First-principles data

In the lab, Cu (Fm-3m) shows a volume of 11.81 Å³/atom (diffraction). At the rev-vdW-DF2 level, copper shows a volume per atom of 11.5 Å³/atom.
According to r²SCAN+D3(BJ), AlB4N3P2 (Cm) has a volume per atom of 12.6 Å³/atom.
According to SevenNet-0 (machine-learned potential), HfMo2N3 (P-3m1) (remark: doubtful: it relaxed to a cell whose proportions differ from the given one's by over 8%) has a volume per atom of 10.7 Å³/atom.
According to DFT (PBE), CsLiCrO4 (F-43m) (+3% biaxial strain in the (111) plane) has a volume per atom of 20.7 Å³/atom.
At the DFT (PBEsol) level, Cd4Hg2SeTe5 (P3m1) (-2.4% biaxial strain in the (0001) plane) shows a volume per atom of 32.4 Å³/atom.
According to DFT (PBEsol), Co3Ag3Sb2 (P4mm) has a volume per atom of 15.6 Å³/atom.
At the DFT (PBEsol) level, VNbO4 (I-4m2) (+0.5% biaxial strain in the (001) plane) shows a volume per atom of 12.0 Å³/atom.
At the BLYP level, MgZn3O4 (Cc) shows a volume per atom of 12.7 Å³/atom.
According to r2SCAN meta-GGA, La2ScAlO6 (I4/m) (+3% biaxial strain in the (001) plane) has a volume per atom of 12.5 Å³/atom.
According to DFT (PBEsol), BaPb2Zr3O9 (Amm2) (+3% uniaxial strain along [100]) has a volume per atom of 14.8 Å³/atom.
At the PET-OMat-S (machine-learned potential) level, Ba3SnTi2O9 (P4/mmm) (-1.6% uniaxial strain along [001]) shows a volume per atom of 13.6 Å³/atom.
At the PET-MAD-S 1.6 (machine-learned potential) level, Ti8C5 (R-3m) shows a volume per atom of 12.4 Å³/atom.